First-principles data

formula; symmetry; system; theory; calculated band gap E_g [eV]; observed
Hf3Nb3Al2C4; P3m1; at p = 6 GPa; GGA-PBE; 0.00; -
zinc-blende Si0.5Ge0.5; -; (001) in-plane biaxial strain of -0.8%; GFN1-xTB (tight binding); 0.28; Si0.5Ge0.5 (alloy, amorphous): optical gap = 1.45 eV (film, hydrogenated a-Si,Ge:H, about 50 at.% Ge, glow discharge, Tauc plot)
ordered InSe0.25S0.75; P1; (001) in-plane biaxial strain of -0.75%; PBE+D3(BJ); 0.67; -
MgZn3S2Se2; P3m1; -; LDA; 1.21; -
PdSeS; P2_1/c; +0.5% strain applied along the [001] axis; optB86b-vdW; 0.00; unstrained PdSeS (alloy, Pbca): band gap = 0.65 eV
pyrite-type HInO2; -; starting from the P213 structure; HSE06@PBE; 3.49; HInO2 (phase not stated): band gap = 3.7 eV
PtIn2; Fm-3m; -; LDA (VWN); 0.00; -
ordered Si2.5Ge0.5N4; Pm; +2.4% [010] uniaxial strain, lateral dimensions fixed; HSE06@PBE; 5.15; -
Sn3N4; P6_3; -; HSE06@PBE; 1.31; Sn3N4 (Fd-3m): band gap = 1.6 eV (powder, soft X-ray absorption and emission spectroscopy)
CaMg2Sb2; P-3m1; -; GGA-PBE; 0.80; -
MoSSe; -; sheet; r²SCAN; 1.61; -
Mg3GaN; Pm-3m; -; GGA-PBE; 0.00; -